First-principles data

zincblende indium(III) phosphide (F$\bar{4}$3m) (+2.4% isotropic strain within the (001) plane) was studied in DFT (PBEsol), where its volume equals 25.9 Å³/atom. In the lab, unstrained InP (F-43m) shows a volume of 25.03 Å³/atom (diffraction).

rhombohedral Sb (R-3m) was studied in PET-OMat-S (machine-learned potential), where its volume equals 32.0 Å³/atom. In experiments on it, the volume is 30.21 Å³/atom (299 K, diffraction).

Within DFT (PBE), LiCuBi$_{2}$S$_{6}$ (R3) (+1.2% isotropic strain within the (0001) plane) is found to have a volume of 22.9 Å³/atom.

Within WC, Cd$_{2}$Sn$_{2}$S$_{3}$Te (Pmmm) (1 GPa) is found to have a volume of 23.4 Å³/atom.

AlIn$_{2}$GaO$_{6}$ (R3) was studied in DFT (PBE), where its volume equals 11.4 Å³/atom.

Within DFT (PBEsol), ZrTiTa$_{4}$Si$_{12}$ (P2) is found to have a volume of 14.5 Å³/atom.

MoAl3 (I4/mmm) was studied in PET-OMat-S (machine-learned potential), where its volume equals 15.2 Å³/atom. Measurements on MoAl3 (Cm) find a volume of 15.11 Å³/atom (diffraction).

HfZr$_{5}$N$_{6}$ (P$\bar{6}$m2) (+2.4% isotropic strain within the (10$\bar{1}$0) plane) was studied in PET-MAD-S 1.6 (machine-learned potential), where its volume equals 12.4 Å³/atom.

Within PET-OMat-S (machine-learned potential), CsGeClI$_{2}$ (Pmmm) is found to have a volume of 39.3 Å³/atom.

2H-WSSe was studied in PET-MAD-S 1.6+D3(BJ) (machine-learned potential), where its volume equals 19.2 Å³/atom.

TaNbW$_{2}$ (P2/m) (under uniaxial strain of +1.5% in the [010] direction) was studied in DFT (PBE), where its volume equals 17.0 Å³/atom.

palladosilicide (dipalladium silicide) (-2% isotropic strain within the (0001) plane) was studied in r2SCAN meta-GGA, where its volume equals 14.0 Å³/atom. In experiments on unstrained Pd2Si (P-62m), the volume is 13.94 Å³/atom (diffraction).

Within PET-OMat-S (machine-learned potential), TiCoSi (Pnma) is found to have a volume of 13.0 Å³/atom.

Within r2SCAN meta-GGA, Cu6GaBi (Pmm2) is found to have a volume of 14.1 Å³/atom.

Fe$_{4}$Co$_{5}$Ni (P4/mmm) (under uniaxial strain of -3% in the [100] direction) was studied in EAM (force field), where its volume equals 11.3 Å³/atom.

Mg$_{6}$SeTe$_{5}$ (Cmmm) (+1.6% isotropic strain within the (001) plane) was studied in r2SCAN meta-GGA, where its volume equals 25.9 Å³/atom.

CaMg$_{2}$As$_{2}$ (P$\bar{3}$m1) was studied in DFT (PBE), where its volume equals 23.7 Å³/atom. When it is measured, the volume is 23.26 Å³/atom (diffraction).

Within MACE-MPA-0 (machine-learned potential), TiPtSi (Pnma) (-1.2% isotropic strain within the (100) plane) is found to have a volume of 14.9 Å³/atom.

YAlO$_{3}$ (yttrium monoaluminate) (Imma) was studied in optB88-vdW, where its volume equals 10.3 Å³/atom. Experimentally, YAlO3 (P63/mmc) has a volume of 12.34 Å³/atom (diffraction).

Within DFT (PBEsol), Li$_{2}$NbBiO$_{6}$ (R3) (under uniaxial strain of -2.4% in the [1$\bar{1}$00] direction) is found to have a volume of 11.7 Å³/atom.

Hf2Zr3TiN6 (Cm) was studied in DFT (PBEsol), where its volume equals 11.3 Å³/atom.

Ta2WMoS8 (Cm) was studied in DFT-LDA, where its volume equals 17.4 Å³/atom.

Y$_{4}$BiAsO$_{4}$ (C2/m) (under uniaxial strain of -1.5% in the [010] direction) was studied in MACE-MPA-0 (machine-learned potential), where its volume equals 19.5 Å³/atom.

GaAlNP (Pmm2) was studied in DFT (PBEsol), where its volume equals 15.1 Å³/atom.